DFT results

formula	space group	case	functional	remark	result	expt.
Sr₂ZrSnO₆	#123	-	GW (G₀W₀@PBE)	-	theoretical bandgap energy 5.00 eV	-
KSnSb	#186	-	GGA-PBEsol	-	Hill shear modulus 13.49 GPa; Hill Young's modulus EH 33.83 GPa; elastic constant C11 45.09 GPa; elastic constant C12 14.74 GPa; elastic constant C13 14.72 GPa; elastic constant C33 31.12 GPa	-
lithium aluminum disulfide	#156	-	r2SCAN meta-GGA	-	volume per atom 19.8 Å3/atom	-
CuAu-I-type GaSb₀.₅As₀.₅	-	(1,1) superlattice	revPBE	doubtful	ΘD (elastic) 266.8 K	-
Pt	Fm-3m	-	DFT-LDA	-	unscreened plasma energy averaged over polarisation directions 8.520 eV; ρ0λ averaged over transport directions 3.547 10⁻¹⁶ Ω m²	plasma energy 5.15 eV (fcc, optical)
silicon	-	two-dimensional (2D) nanosheet, bilayer, parallel stacking, Si over Si	DFT-LDA	-	E_vac − EF 4.24 eV	-
lead selenide	-	two-dimensional (2D) nanosheet	rev-vdW-DF2	-	lattice constant a 4.025 Å; avg. NN distance rNN 2.805 Å; geometric thickness (center to center of the outermost atoms) 1.570 Å	-
HfZr₃C₂N₂	#25	(2,2) superlattice	rSCAN	doubtful: it includes the strain energy of another functional's geometry	E_f -1.60 eV/atom	-
NbSeTe	-	two-dimensional (2D) nanosheet, two monolayers stacked with a 180° twist, selenium above tellurium	SCAN	-	average DOS within approximately ±0.2 eV of the Fermi level 0.971 states/eV per atom	-
BiSbS₃	-	two-dimensional (2D) nanosheet	revPBE+D3(BJ)	doubtful	ionisation energy 6.06 eV	-
indium monosulfide	-	two-dimensional (2D) nanosheet, two monolayers in the same orientation, sulfur above indium	vdW-DF-cx	-	ionisation energy 5.97 eV	-
Zr₂SiGeO₈	#82	-	r2SCAN meta-GGA	doubtful	electron effective mass 1.86 m0	-
MoSeTe	-	sheet, two layers, parallel, Se over Te	HSE06 hybrid DFT	-	theoretical lowest direct bandgap 1.311 eV	-
MgZnCd2O4	P4/mmm	1 + 1 superlattice	GGA-PBEsol	-	average DOS within approximately ±0.4 eV of the Fermi level 0.029 states/eV per atom	-
Mg3P2	P-3m1	-	GGA-PBEsol	-	ρ 2.332 g cm⁻³; avg. NN distance rNN 2.579 Å; lattice constant a 4.137 Å; lattice parameter c 6.481 Å; mean interatomic distance between phosphorus and its 7 nearest neighbouring atoms 2.671 Å	Mg3P2 (Ia-3): density 2.055 g/cm³
BiTeF	#186	-	PET-MAD-S 1.6 (machine-learned potential)	-	volume per atom 28.1 Å3/atom	-
RbAu3PBr	P3m1	-	GGA-PBEsol	-	Hill shear modulus 8.48 GPa; Hill Young's modulus EH 21.63 GPa; elastic constant C11 42.87 GPa; elastic constant C12 18.36 GPa; elastic constant C13 10.05 GPa; elastic constant C33 12.90 GPa	-
CdHgZn₂S₂Se₂	#156	(3,3) superlattice	DFT-LDA	doubtful: it includes the strain energy of another functional's geometry	E_f -0.57 eV/atom	-
Al₃PSbAs	#25	(1,1) superlattice	PBE+D3(BJ)	-	electron effective mass 0.24 m0	-
YCl	-	sheet, two layers, turned 180°, Cl over Y	vdW-DF2	-	adhesion energy between the two layers 0.299 J m-2	-
CoAgCu₂	#139	-	EAM (force field)	not the ground state	Hill shear modulus 27.60 GPa; Hill Young's modulus EH 77.03 GPa; elastic constant C11 138.4 GPa; elastic constant C12 116.4 GPa; elastic constant C13 115.1 GPa; elastic constant C33 135.1 GPa	-
TaSTe	-	two-dimensional (2D) nanosheet	PW91	-	average DOS within approximately ±0.2 eV of the Fermi level 0.780 states/eV per atom	-
Ag3Au3Sn2	P-6m2	-	r2SCAN meta-GGA	doubtful: the average over energy may be far from the value at the Fermi level itself, and can even change the other way	average DOS within approximately ±0.4 eV of the Fermi level 0.265 states/eV per atom	-
ordered Cd₀.₅Hg₀.₅O	#123	(1,1) superlattice	r2SCAN meta-GGA	-	volume per atom 13.9 Å3/atom	Cd0.5Hg0.5O (C2/m): volume 15.04 Å³/atom (diffraction)